Calculated properties

Within MACE-MPA-0+D3(BJ) (machine-learned potential), SnSiO4 in Ima2 is found to have a ΔEf of -2.2 eV atom⁻¹.
trigonal Ta₂SrBa₃O₉ in P-3m1, No. 164 was studied in DFT (r2SCAN) (remark: doubtful: it includes the strain energy of another functional's geometry), where its ΔEf equals -3.3 eV atom⁻¹.
When BP (zinc blende, F-43m) is measured, the bulk modulus is 173 GPa (elastic measurements). BP in P-6m2 was studied in GFN1-xTB (tight binding), where its bulk modulus K equals 76 GPa.
Within hybrid DFT (HSE06), trigonal Pt₃Ti₃Ge₂Si in P3m1, No. 156 is found to have a calculated VBM–CBM gap of 1.6 eV.